Compound	Symmetry	System	Functional	Remark	Result	experimental value
NbHf3O8	C222	-	SevenNet-l3i5 (machine-learned potential)	-	modulus of rigidity (Hill average) 33.08 GPa; Young's modulus (Voigt–Reuss–Hill average) 93.51 GPa; Poisson's ratio (Voigt–Reuss–Hill average) 0.413; longitudinal acoustic velocity (polycrystalline average) 5.493 km/s; transverse acoustic velocity vT in polycrystalline form 2.112 km/s; ΘD (elastic) 295.1 K	-
ordered InP0.25As0.75	Pm	-	PET-OMAD-S (machine-learned potential)	-	modulus of rigidity (Hill average) 25.61 GPa; Young's modulus (Voigt–Reuss–Hill average) 66.60 GPa; Poisson's ratio (Voigt–Reuss–Hill average) 0.300; theoretical Vickers hardness (Hv, empirical model) 3.867 GPa; longitudinal acoustic velocity (polycrystalline average) 4.077 km/s; transverse acoustic velocity vT in polycrystalline form 2.179 km/s	-
Cd2MgSe3	P3m1	-	DFT (LDA)	-	modulus of rigidity (Hill average) 14.63 GPa; Young's modulus (Voigt–Reuss–Hill average) 40.57 GPa; stiffness matrix element C11 85.03 GPa; stiffness matrix element C12 49.67 GPa; stiffness matrix element C13 44.35 GPa	-
YSc2AlN4	P2/m	-	DFT (PBEsol)	-	modulus of rigidity (Hill average) 137.6 GPa; Young's modulus (Voigt–Reuss–Hill average) 336.1 GPa; Poisson's ratio (Voigt–Reuss–Hill average) 0.221; longitudinal acoustic velocity (polycrystalline average) 8.982 km/s; transverse acoustic velocity vT in polycrystalline form 5.375 km/s	-
Hf2ZrNiSi4	Pm	-	MACE-MPA-0 (machine-learned potential)	-	modulus of rigidity (Hill average) 58.56 GPa; Young's modulus (Voigt–Reuss–Hill average) 153.8 GPa; Poisson's ratio (Voigt–Reuss–Hill average) 0.313; longitudinal acoustic velocity (polycrystalline average) 5.211 km/s; transverse acoustic velocity vT in polycrystalline form 2.720 km/s; ΘD (elastic) 357.8 K	-
PtAl	R-3m	-	PET-OMat-S (machine-learned potential)	-	modulus of rigidity (Hill average) 35.94 GPa; Young's modulus (Voigt–Reuss–Hill average) 100.4 GPa; energy per atom referenced to the P213 structure 282.1 meV per atom; Poisson's ratio (Voigt–Reuss–Hill average) 0.397; longitudinal acoustic velocity (polycrystalline average) 4.170 km/s; transverse acoustic velocity vT in polycrystalline form 1.722 km/s	-
CoAuAl	P3m1	-	EAM (force field)	doubtful: it relaxed to a cell whose proportions differ from the given one's by over 8%	modulus of rigidity (Hill average) 41.31 GPa; Young's modulus (Voigt–Reuss–Hill average) 112.8 GPa; stiffness matrix element C11 209.0 GPa; stiffness matrix element C12 116.2 GPa; stiffness matrix element C13 98.43 GPa; stiffness matrix element C33 206.0 GPa	-
ZnGa2Se4	I-4	fixed ZnIn2Se4 cell	DFT (PBE)	-	modulus of rigidity (Hill average) 19.11 GPa; Young's modulus (Voigt–Reuss–Hill average) 44.13 GPa; stiffness matrix element C11 36.67 GPa; stiffness matrix element C12 12.79 GPa; stiffness matrix element C13 12.09 GPa	-
InGaAlP3	P3m1	-	GFN1-xTB (tight binding)	-	modulus of rigidity (Hill average) 33.05 GPa; Young's modulus (Voigt–Reuss–Hill average) 85.86 GPa; stiffness matrix element C11 119.1 GPa; stiffness matrix element C12 48.60 GPa; stiffness matrix element C13 42.39 GPa; stiffness matrix element C33 135.7 GPa	-
cubic Mg2Si	-	-	DFT (r2SCAN)	-	modulus of rigidity (Hill average) 51.23 GPa; Young's modulus (Voigt–Reuss–Hill average) 119.0 GPa; stiffness matrix element C11 128.6 GPa; stiffness matrix element C12 23.46 GPa; stiffness matrix element C44 50.37 GPa	shear modulus 47.6 GPa (single crystal, isotropic average of measured single-crystal elastic constants), Young's modulus 120 GPa (antifluorite), C11 121 GPa (300 K), C12 22 GPa (300 K), C44 46.4 GPa (single crystal, 298 K, adiabatic)
CuPt-ordered GaP0.5As0.5	-	-	DFT (PBE)	-	modulus of rigidity (Hill average) 44.20 GPa; Young's modulus (Voigt–Reuss–Hill average) 109.6 GPa; stiffness matrix element C11 136.3 GPa; stiffness matrix element C12 41.01 GPa; stiffness matrix element C13 32.98 GPa	-
B3 AgCl	-	-	DFT (LDA)	-	modulus of rigidity (Hill average) 1.32 GPa; Young's modulus (Voigt–Reuss–Hill average) 3.91 GPa; stiffness matrix element C11 49.69 GPa; stiffness matrix element C12 48.48 GPa; stiffness matrix element C44 2.20 GPa	AgCl (Fm-3m): shear modulus 7.1 GPa, Young's modulus 20 GPa
GeS	R3m	-	DFT (LDA)	-	modulus of rigidity (Hill average) 42.14 GPa; Young's modulus (Voigt–Reuss–Hill average) 101.8 GPa; stiffness matrix element C11 135.9 GPa; stiffness matrix element C12 30.66 GPa; stiffness matrix element C13 37.04 GPa; stiffness matrix element C33 67.32 GPa	-
YPd3Ge	P4mm	-	PET-MAD-S 1.6 (machine-learned potential)	-	modulus of rigidity (Hill average) 37.75 GPa; Young's modulus (Voigt–Reuss–Hill average) 102.2 GPa; stiffness matrix element C11 165.6 GPa; stiffness matrix element C12 68.52 GPa; stiffness matrix element C13 101.3 GPa; stiffness matrix element C33 182.1 GPa	-
MnFeCoNi5	Pmm2	-	MEAM (force field)	-	modulus of rigidity (Hill average) 81.08 GPa; Young's modulus (Voigt–Reuss–Hill average) 212.3 GPa; Poisson's ratio (Voigt–Reuss–Hill average) 0.309; longitudinal acoustic velocity (polycrystalline average) 5.869 km/s; transverse acoustic velocity vT in polycrystalline form 3.083 km/s; ΘD (elastic) 457.8 K	-
Pd3Cu3Si2	Pmmm	-	SevenNet-l3i5 (machine-learned potential)	-	modulus of rigidity (Hill average) 29.51 GPa; Young's modulus (Voigt–Reuss–Hill average) 83.27 GPa	-
Sn2HfSiO8	Cmm2	-	SevenNet-0 (machine-learned potential)	-	modulus of rigidity (Hill average) 102.2 GPa; Young's modulus (Voigt–Reuss–Hill average) 262.4 GPa	-
In2GaAs3	P3m1	-	PET-OMAD-S (machine-learned potential)	-	modulus of rigidity (Hill average) 27.45 GPa; Young's modulus (Voigt–Reuss–Hill average) 70.67 GPa; stiffness matrix element C11 97.12 GPa; stiffness matrix element C12 36.81 GPa; stiffness matrix element C13 30.63 GPa; stiffness matrix element C33 108.1 GPa	-
Sr2HfGeO6	Fm-3m	-	DFT (r2SCAN)	-	modulus of rigidity (Hill average) 113.6 GPa; Young's modulus (Voigt–Reuss–Hill average) 283.6 GPa; stiffness matrix element C11 341.3 GPa; stiffness matrix element C12 111.4 GPa; stiffness matrix element C44 112.7 GPa	-
WGeV	I4mm	-	SevenNet-l3i5 (machine-learned potential)	-	modulus of rigidity (Hill average) 43.16 GPa; Young's modulus (Voigt–Reuss–Hill average) 119.5 GPa; stiffness matrix element C11 258.0 GPa; stiffness matrix element C12 205.0 GPa; stiffness matrix element C13 148.9 GPa; stiffness matrix element C33 158.9 GPa	-
Ga6P2AsSb3	Pmm2	on the lattice of In6P2AsSb3	PET-OMAD-S (machine-learned potential)	-	modulus of rigidity (Hill average) 24.86 GPa; Young's modulus (Voigt–Reuss–Hill average) 52.08 GPa; Poisson's ratio (Voigt–Reuss–Hill average) 0.048; longitudinal acoustic velocity (polycrystalline average) 3.524 km/s; transverse acoustic velocity vT in polycrystalline form 2.429 km/s; ΘD (elastic) 252.6 K	-
NbN	I41md	-	DFT (PBE)	-	modulus of rigidity (Hill average) 232.8 GPa; Young's modulus (Voigt–Reuss–Hill average) 560.0 GPa; stiffness matrix element C11 687.5 GPa; stiffness matrix element C12 143.1 GPa; stiffness matrix element C13 139.4 GPa	NbN (phase not stated): shear modulus 156 GPa (isotropic average); NbN (ε, hexagonal, P63/mmc): Young's modulus 480 GPa
TaMo3N2	C2/m	-	PET-OMat-S (machine-learned potential)	-	modulus of rigidity (Hill average) 108.3 GPa; Young's modulus (Voigt–Reuss–Hill average) 286.7 GPa; Poisson's ratio (Voigt–Reuss–Hill average) 0.323; longitudinal acoustic velocity (polycrystalline average) 6.137 km/s; transverse acoustic velocity vT in polycrystalline form 3.136 km/s; ΘD (elastic) 451.0 K	-
YN	Fm-3m	fixed ScN cell	DFT (PBE)	-	modulus of rigidity (Hill average) 187.8 GPa; Young's modulus (Voigt–Reuss–Hill average) 486.8 GPa; stiffness matrix element C11 856.5 GPa; stiffness matrix element C12 167.3 GPa; stiffness matrix element C44 122.1 GPa; Poisson's ratio (Voigt–Reuss–Hill average) 0.296	-